Calculated properties

At the optB88-vdW level, Pb2HfSnO6 (lead hafnium tin oxide) (Fm-3m, #225) (at a pressure of 4.5 GPa) shows a theoretical smallest direct gap of 2.714 eV.
At the PBE+D3 level, Li2O (lithium oxide) (Fm-3m, #225) shows a theoretical smallest direct gap of 5.350 eV.
At the PBE+D3(BJ) level, MgAl2N2F2 (F-43m, #216) shows a theoretical smallest direct gap of 1.010 eV.
According to DFT-PBE, NaLi2F3 (sodium lithium fluoride) (P2/m, #10) (-1% isotropic strain within the (010) plane) has a theoretical smallest direct gap of 7.742 eV.
According to LAK, gamma-Si3N4 (Fd-3m, #227) (at a pressure of 16 GPa) has a theoretical smallest direct gap of 4.546 eV. In experiments on Si3N4 (γ, spinel, Fd-3m) at ambient pressure, the band gap is 5.05 eV (direct).
At the DFT (LDA) level, Ge5Si3 (Pmm2, #25) (-1.5% [100] uniaxial strain) shows a theoretical smallest direct gap of 0.501 eV.
At the DFT-PBEsol level, Cs4BiTaF12 (cesium bismuth tantalum fluoride) (P-3m1, #164) shows a theoretical smallest direct gap of 2.741 eV.
According to PBE0@PBE, cristobalite-type BAsO4 (I-4, #82) (+2% [110] uniaxial strain) has a theoretical smallest direct gap of 7.473 eV.
According to HSE06@PBE, NaLiAg2In4S8 (C2, #5) (+3% isotropic strain within the (001) plane) has a theoretical smallest direct gap of 2.072 eV.
According to WC, vacancy-ordered double perovskite Cs2PtCl6 (Fm-3m) (+0.5% uniaxial strain along [111]) has a theoretical smallest direct gap of 1.982 eV. Measurements on unstrained Cs2PtCl6 (Fm-3m) find an optical gap of 2.16 eV (powder).
At the DFT-PBEsol level, Mg2TiGeO6 (R3, #146) (+1.5% isotropic strain within the (0001) plane) shows a theoretical smallest direct gap of 3.226 eV.
According to PBE0@PBE, Mg6WTeO12 (R-3, #148) has a theoretical smallest direct gap of 6.107 eV.
According to HSE06@PBE, α-Sn2P2O7 has a theoretical smallest direct gap of 4.340 eV.
At the DFT-r2SCAN level, AgMgSb (P4/nmm) (on the lattice of KMgSb) shows a theoretical smallest direct gap of 0.783 eV.
According to DFT-PBEsol, Mg2SSe (R3m, #160) has a theoretical smallest direct gap of 2.607 eV.
At the PBE0 level, In3B4N7 (Cm, #8) (at a pressure of 2 GPa) shows a theoretical smallest direct gap of 4.256 eV.
According to HSE06@PBE, InGa3O6 (indium gallium oxide) (Cm, #8) (+4.5% isotropic strain within the (001) plane) has a theoretical smallest direct gap of 2.578 eV. In experiments on In0.5Ga1.5O3 (alloy, monoclinic beta-Ga2O3 type (dominant), C2/m), the band gap is 4.55 eV (film).
At the DFT-HSE06 level, Pb2TiZrO6 (lead titanium zirconium oxide) (P4/mmm, #123) shows a theoretical smallest direct gap of 3.341 eV.
At the HSE06@PBE level, Cs2HgS2 (cesium mercury sulfide) (Pbam, #55) shows a theoretical smallest direct gap of 3.337 eV.
According to HSE03, NaLiNb2Se6 (sodium lithium niobium selenide) (R3, #146) has a theoretical smallest direct gap of 1.046 eV.
At the HSE06@PBE level, MgZn3S4 (magnesium zinc sulfide) (P-43m, #215) (-1.5% isotropic strain within the (111) plane) shows a theoretical smallest direct gap of 3.396 eV. When Zn0.75Mg0.25S (alloy, P63mc) is measured, the band gap is 3.95 eV (film, 300 K, optical transmission).
According to HSE06@PBE, a freestanding sheet of BiTeI (biaxially strained in plane by +1.5%) has a theoretical smallest direct gap of 2.295 eV.
At the GLLB-SC level, beta-SnS (Cmcm, #63) (remark: doubtful) shows a theoretical smallest direct gap of 1.313 eV. Experimentally, SnS (orthorhombic, Pnma) has a smallest direct gap of 1.3 eV.
According to GW (G0W0@PBEsol), OsSe2 (osmium selenide) (Pnnm, #58) has a theoretical smallest direct gap of 0.577 eV.